Computed values

formula	symmetry	case	functional	remark	result	experiment
Pd₂Co₄Fe₂Mn	P3m1	-	mBEEF	-	DOS near E_F (about ±0.4 eV) 0.743 states/eV per atom; DOS spin polarization near E_F -55.39 %; maximum atom-resolved spin moment 3.289 Bohr magnetons	-
CoGdB₂	Cc	-	DFT (r2SCAN)	-	atomic volume 13.7 Å³/atom	-
CuAu₂Ti	P4/mmm	-	DFT (PBEsol)	-	atomic volume 15.3 Å³/atom	-
InZn₄Ag	F-43m	cadmium dopant on a zinc site, 1/16 substitution	DFT (r2SCAN)	doubtful	DOS near E_F (about ±0.4 eV) 0.252 states/eV per atom	-
SrPdRhGe2	P4/nmm	neutral Ge-on-Pd antisite, 30-atom cell	r2SCAN+SOC	-	DOS near E_F (about ±0.4 eV) 0.358 states/eV per atom	-
Ta₂PtTe₅Se	Cm	-	r2SCAN+rVV10	-	atomic volume 26.8 Å³/atom	-
Pb5S2I6	C2/m	sheet, 1 layer	rVV10	-	EA 3.83 eV	-
Ni₂FeNb(100) slab	I4/mmm	d_slab = 9.0 Å	HSEsol	-	DOS near E_F (about ±0.2 eV) 0.354 states/eV per atom; DOS spin polarization near E_F -31.18 %; maximum atom-resolved spin moment 3.389 Bohr magnetons	-
InY₆Te₅	C2/m	neutral vacant tellurium site (site 1 of 3), 36-atom cell, chemical potentials of the pure elements	hybrid DFT (HSE06)	doubtful: it includes the strain energy of another functional's geometry	defect formation energy 3.98 eV	-
SrRh2Zn	R-3m	-	DFT (r2SCAN)	-	lattice parameter a 4.404 angstrom; c-axis length 15.84 angstrom; crystallographic density D_x 6.719 g/cm³; average distance from each atom to its closest neighbor 2.626 angstrom; shortest interatomic distance d_min 2.551 angstrom	-
Cu₂SiS₂Se	Imm2	-	mBEEF	-	electron band mass 0.36 m₀	-
BaCuO2	P3121	-	OFR2	doubtful: it includes the strain energy of another functional's geometry	heat of formation -1.69 eV atom⁻¹	-
AlB2-type ScB₂	-	phosphorus dopant on a boron site, 1/16 substitution	DFT-LDA	doubtful: it includes the strain energy of another functional's geometry	substitution energy E_sub -0.47 eV	-
orthorhombic NiGe	Pnma	-	PET-OMAD-S (machine-learned potential)	-	atomic volume 13.1 Å³/atom	volume = 13.40 Å³/atom (diffraction)
RhIr₂(001) slab	I4₁/amd	d_slab = 5.7 Å	DFT (r2SCAN)	-	DOS near E_F (about ±0.2 eV) 1.377 states/eV per atom	-
AgRb₂Cl₇(010) slab	C2/m	d_slab = 10.3 Å	hybrid DFT (HSE06)	-	IP 7.67 eV	-
Hg₃S₂Se(010) slab	Cmc2₁	d_slab = 3.6 Å	HISS+SOC	-	IP 6.12 eV	-
WBa₂O₅	Pnma	-	optB88-vdW	doubtful: it includes the strain energy of another functional's geometry	heat of formation -3.14 eV atom⁻¹	-
Ru₃Nb₂Ti(11-20) slab	P-3m1	d_slab = 8.8 Å	DFT (r2SCAN)	-	work function φ 4.47 eV	-
GaMg(11-20) slab	P-6m2	d_slab = 9.5 Å	HSE12	doubtful	DOS near E_F (about ±0.2 eV) 0.298 states/eV per atom	-
Ba4Bi2O	P21/m	neutral H interstitial, 28-atom cell	PBEsol+D3	-	calculated largest gap near E_F 0.623 eV; calculated gap between the highest occupied and lowest unoccupied levels 0.000 eV	-
Ru₂CaP₂	I4/mmm	neutral vacant ruthenium site, calculated in a cell of 25 atoms	DFT (r2SCAN)	-	mean outward displacement of first-shell atoms from the defect site -0.077 angstrom; displacement d_max of the most displaced host atom 0.103 angstrom	-
BiSrLi	P4/nmm	-	DFT (PBEsol)	-	atomic volume 28.5 Å³/atom	-
InFeSc₂	P4/mmm	-	PET-OMat-S (machine-learned potential)	without LO-TO splitting	highest phonon wavenumber at q = 0 (without LO–TO splitting) 301 cm⁻¹	-
MoNbN₂	Pmma	neutral native nitrogen interstitial, calculated in a cell of 32 atoms	hybrid DFT (HSE06)	-	DOS near E_F (about ±0.4 eV) 0.294 states/eV per atom	-
Cu7GaAl4	P-1	neutral Cu-on-Al antisite (next to 4 Al and 8 Cu), 24-atom cell, from the pure elements	PET-MAD-S 1.6 (machine-learned potential)	-	defect formation energy -0.04 eV	-
Nb4SeS11	Pm	-	r2SCAN+rVV10	-	DOS near E_F (about ±0.4 eV) 0.224 states/eV per atom	-
V4CP2N	P-3m1	O substituting for N, 1 in 4	optB88-vdW	doubtful: it includes the strain energy of another functional's geometry	substitution energy E_sub -0.81 eV	-
ZrPS(100) slab	P4/nmm	d_slab = 8.9 Å	DFT-LDA	doubtful: it includes the strain energy of another functional's geometry	E_surf 1.41 J/m2	-
CdZn2Te3	C2221	Ga substituting for Zn (site 2 of 2), 1 in 8	DFT (r2SCAN)	-	lattice parameter a 6.327 angstrom; lattice parameter b 18.72 angstrom; c-axis length 6.312 angstrom; average nearest-neighbor distance at the 4-coordinate dopant site 2.786 angstrom; volumetric strain based on volume per atom 1.612 %	-
Cr3Si-type SnMo₃	-	lanthanum dopant on a molybdenum site, dopant: La, 4.17%	SOGGA11	-	DOS near E_F (about ±0.4 eV) 0.597 states/eV per atom	-
Al₃Ga₃InSb₇	Imm2	neutral vacant gallium site (site 1 of 3), 28-atom cell, chemical potentials of the pure elements	DFT (r2SCAN)	-	defect formation energy 2.77 eV	-